First-principles data

Calculations on BaSrTi$_{2}$Te$_{6}$ [P$\bar{6}$m2] with r2SCAN yield a ΔH$_{f}$ of -1.2 eV per atom.
Calculations on Ga$_{2}$AlP$_{2}$As [P3m1] with r2SCAN (remark: doubtful: it includes the strain energy of another functional's geometry) yield a ΔH$_{f}$ of -0.6 eV per atom.
Calculations on monoclinic Ga$_{2}$AlInAs$_{3}$Sb [#8] with MACE-MPA-0 (machine-learned potential) yield a ΔH$_{f}$ of -0.3 eV per atom.
Calculations on Sc$_{2}$GaAlN$_{4}$ [P3m1] with PBE (remark: doubtful: it includes the strain energy of another functional's geometry) yield a ΔH$_{f}$ of -1.4 eV per atom.
Calculations on TiCu [Pnma] with PET-OMAD-S (machine-learned potential) yield a ΔH$_{f}$ of -0.1 eV per atom. Experimentally, TiCu (P4/nmm) has a formation enthalpy of -22.25 kJ/mol (calorimetry).
Calculations on BaFeNiAl$_{9}$ [P$\bar{6}$m2] with PBEsol yield a ΔH$_{f}$ of -0.4 eV per atom.
Calculations on In2Ga4As3P3 [Cm] with rSCAN (remark: doubtful: it includes the strain energy of another functional's geometry) yield a ΔH$_{f}$ of -0.4 eV per atom.
With PBEsol, we obtain for TiSnO$_{4}$ [I4$_{1}$/a] a ΔH$_{f}$ of -2.3 eV per atom.
Calculations on Cd$_{6}$TeS$_{3}$Se$_{2}$ [Cm] with PBE yield a ΔH$_{f}$ of -0.6 eV per atom.
Calculations on Cd2HgZn2Se5 [Cm] with PET-OMAD-S (machine-learned potential) yield a ΔH$_{f}$ of -0.5 eV per atom.
With r2SCAN, we obtain for Zn$_{5}$S$_{3}$Se$_{2}$ [R3m] (remark: doubtful: it includes the strain energy of another functional's geometry) a ΔH$_{f}$ of -0.9 eV per atom.
Calculations on LiAsSe2 [C2/m] with PBE (remark: doubtful: it includes the strain energy of another functional's geometry) yield a ΔH$_{f}$ of -0.5 eV per atom.
Calculations on CoNiSi$_{4}$ [R$\bar{3}$m] with r2SCAN+rVV10 (remark: doubtful: it includes the strain energy of another functional's geometry) yield a ΔH$_{f}$ of -0.4 eV per atom.
Calculations on monoclinic WP$_{2}$ with PBE yield a ΔH$_{f}$ of -0.4 eV per atom.
Calculations on Au$_{2}$Hg$_{6}$SO$_{3}$ [Pmm2] with LDA (remark: doubtful: it includes the strain energy of another functional's geometry) yield a ΔH$_{f}$ of -0.1 eV per atom.
With r2SCAN, we obtain for WO$_{3}$ [P4/nmm] a ΔH$_{f}$ of -2.3 eV per atom. When WO3 (P21/c) is measured, the formation enthalpy is -2.184 eV/atom.
Calculations on a two-dimensional structure of WMoTe$_{3}$S with PBE yield a ΔH$_{f}$ of -0.3 eV per atom.
With SCAN, we obtain for Ti$_{2}$WMoSe$_{4}$Te$_{3}$S [Pm] (remark: doubtful: it includes the strain energy of another functional's geometry) a ΔH$_{f}$ of -0.6 eV per atom.
Calculations on Pd$_{4}$SiGe$_{3}$ [Pm] with MACE-MPA-0 (machine-learned potential) yield a ΔH$_{f}$ of -0.5 eV per atom.
With PBE+D3(BJ), we obtain for InGaSSe [R3m] a ΔH$_{f}$ of -0.5 eV per atom.
Calculations on LiScTe$_{2}$ [R3m] with SevenNet-0 (machine-learned potential) yield a ΔH$_{f}$ of -1.0 eV per atom.
With PBE, we obtain for BiSbSe$_{3}$ [Pnma] a ΔH$_{f}$ of -0.3 eV per atom.
With SCAN, we obtain for Ti$_{4}$Si$_{3}$Ge [Fmmm] (remark: doubtful: it includes the strain energy of another functional's geometry) a ΔH$_{f}$ of -0.5 eV per atom.
Calculations on fct CoPt with PET-OMat-S (machine-learned potential) yield a ΔH$_{f}$ of -0.1 eV per atom.
With PBEsol, we obtain for Ta3Sn [Pm-3n] a ΔH$_{f}$ of -0.1 eV per atom.
Calculations on MgZn$_{3}$O$_{4}$ [Pm] with PBEsol yield a ΔH$_{f}$ of -1.8 eV per atom.
Calculations on a sheet of Ga4TeSe3 [P2/m] (1 layer) with SevenNet-0+D3(BJ) (machine-learned potential) yield a ΔH$_{f}$ of -0.4 eV per atom.
Calculations on a sheet of orthorhombic PdS2 [Pbca] (1 layer) with r2SCAN+rVV10 yield a ΔH$_{f}$ of -0.3 eV per atom.
Calculations on Bi$_{2}$Sb$_{2}$Se$_{3}$S$_{3}$ [Pm] with PBE+D3(BJ) yield a ΔH$_{f}$ of -0.4 eV per atom.
With PBE, we obtain for Cd$_{3}$HgSe$_{2}$S$_{2}$ [Pm] a ΔH$_{f}$ of -0.5 eV per atom.
Calculations on a two-dimensional structure of 3R-GaSe (thickness 1 layer) with PBE+D3 (remark: doubtful: it includes the strain energy of another functional's geometry) yield a ΔH$_{f}$ of -0.5 eV per atom.
With SevenNet-l3i5 (machine-learned potential), we obtain for LuSi$_{2}$NbO$_{8}$ [I$\bar{4}$m2] a ΔH$_{f}$ of -2.9 eV per atom.